{"formula": "ordered Ge0.2Si0.8C", "sg": "#119", "case": "-2.4% [110] uniaxial strain", "xc": "DFT-PBEsol", "conduction-band effective mass [m0]": 0.30}
{"formula": "Al2NP", "sg": "R-3m", "xc": "MACE-MPA-0 (machine-learned potential)", "remark": "without LO-TO splitting", "highest optical phonon frequency at Γ [cm-1]": 341}
{"formula": "GeSe", "sg": "#216", "xc": "rev-vdW-DF2", "mean atomic volume [Å³/atom]": 31, "experiment": "GeSe (Pnma): volume = 22.91 Å³/atom (diffraction)"}
{"formula": "ordered In0.5Al1.5O3", "sg": "#8", "case": "ε_biax = +0.5% in the (001) plane", "xc": "SevenNet-0 (machine-learned potential)", "E(ε) − E(0) [meV per atom]": 0.503, "mean in-plane stress (negative in compression) [GPa]": 1.479}
{"formula": "orthorhombic GeNi", "sg": "#62", "xc": "MS2", "calculated band gap Eg [eV]": 0.0}
{"formula": "CoFe3", "sg": "#166", "xc": "WC", "density of states within about 0.2 eV of the Fermi energy [states/eV per atom]": 0.896, "Fermi-surface average of vF [10⁵ m/s]": 3.608, "near-EF spin polarization [%]": 4.28, "largest atomic spin magnetic moment [μ_B]": 2.300}
{"formula": "C15 Cr2Nb", "case": "ε_biax = +2% in the (111) plane", "xc": "DFT-PBE", "a-axis length [Å]": 6.985, "density [g/cm^3]": 7.685, "avg. NN distance rNN [Å]": 2.571, "shortest Nb–neighbor distance in the first coordination shell [Å]": 2.842, "longest Nb bond length in the first coordination shell [Å]": 3.050, "lattice strain perpendicular to the (111) planes [%]": -2.169, "experiment": "unstrained Cr2Nb (Fd-3m): density = 7.76 g/cm³; unstrained Cr2Nb (MgCu2 type, Fd-3m): a = 6.986 Å"}
{"formula": "HfZrVO6", "sg": "P3m1", "xc": "DFT-PBE", "density of states within about 0.2 eV of the Fermi energy [states/eV per atom]": 0.339, "near-EF spin polarization [%]": 100, "largest atomic spin magnetic moment [μ_B]": 1.064}
{"formula": "GeHf2O8Zr", "sg": "#160", "xc": "DFT-PBEsol", "mean atomic volume [Å³/atom]": 10}
{"formula": "cubic CaO3Zr", "sg": "#221", "case": "at 6 GPa", "xc": "PET-OMAD-S (machine-learned potential)", "mean atomic volume [Å³/atom]": 13, "experiment": "CaO3Zr (Pm-3m) at ambient pressure: volume = 12.99 Å³/atom (diffraction)"}
{"formula": "Ge2NbSb", "sg": "#160", "case": "in the unit cell of VGe2Sb", "xc": "DFT (LDA)", "density of states within about 0.2 eV of the Fermi energy [states/eV per atom]": 0.505, "Fermi-surface average of vF [10⁵ m/s]": 3.779}
{"formula": "F7Fe2Na2", "sg": "#44", "xc": "PBE+U", "a-axis length [Å]": 7.334, "length of lattice vector b [Å]": 10.67, "lattice parameter c [Å]": 7.668}
{"formula": "Si4Ti3V", "sg": "#47", "xc": "MACE-MPA-0 (machine-learned potential)", "shear modulus (VRH average) [GPa]": 48.91, "Young's modulus (Voigt–Reuss–Hill average) [GPa]": 131.2}
{"formula": "4H-SZn", "sg": "#186", "xc": "DFT-PBE", "a-axis length [Å]": 3.852, "lattice parameter c [Å]": 12.61, "density [g/cm^3]": 3.994, "avg. NN distance rNN [Å]": 2.360, "shortest S–neighbor distance in the first coordination shell [Å]": 2.360, "longest S bond length in the first coordination shell [Å]": 2.365, "experiment": "a = 3.82, c = 12.48 Å (4H); SZn (phase not stated): density = 4100 kg/m³ (Ag-activated scintillator)"}
{"formula": "ordered Ga0.5Al1.5O3", "sg": "#148", "xc": "DFT-PBEsol", "static dielectric constant": 10}
{"formula": "AuO2", "sg": "Fm-3m", "xc": "TPSS", "remark": "doubtful: it includes the strain energy of another functional's geometry", "total-energy difference E − E_Fd-3m [meV per atom]": 192.0}
{"formula": "BGa2Ni3Ti3", "sg": "#38", "case": "ε_biax = +2% in the (001) plane", "xc": "DFT-PBEsol", "density of states within about 0.2 eV of the Fermi energy [states/eV per atom]": 0.804, "E(ε) − E(0) [meV per atom]": 5.976, "mean in-plane stress (negative in compression) [GPa]": 3.791}
{"formula": "CaInP2Rb", "sg": "#115", "case": "ε_biax = -2.4% in the (001) plane", "xc": "GW (G₀W₀@PBE)", "calculated band gap Eg [eV]": 1.7}
{"formula": "S3Sb2", "sg": "#62", "case": "+1.5% [010] uniaxial strain", "xc": "PBE+D3(BJ)", "remark": "without LO-TO splitting", "highest optical phonon frequency at Γ [cm-1]": 323}
{"formula": "Mg3ZnO4", "sg": "R3m", "case": "+1% biaxial strain in the (0001) plane", "xc": "DFT-PBE", "mean atomic volume [Å³/atom]": 10}
{"formula": "AlIn3O6", "sg": "R3", "xc": "SevenNet-0 (machine-learned potential)", "stiffness matrix element C44 [GPa]": 59.82, "VRH Poisson's ratio": 0.323, "longitudinal sound velocity vl (polycrystalline) [km/s]": 6.167, "shear sound speed (polycrystalline) [km/s]": 3.151, "Debye temperature (elastic) [K]": 458.9}
{"formula": "ordered Sc0.625In0.25Ga0.125N", "sg": "#8", "xc": "LAK", "conduction-band effective mass [m0]": 0.48}
{"formula": "cubic OSZr", "case": "+2.25% biaxial strain parallel to (001), zero out-of-plane strain", "xc": "HSE06@PBE", "calculated direct gap Eg,dir [eV]": 4.468}
{"formula": "α-cristobalite SiO2", "sg": "P41212", "xc": "SevenNet-l3i5 (machine-learned potential)", "total-energy difference E − E_I-4m2 [meV per atom]": -28.10}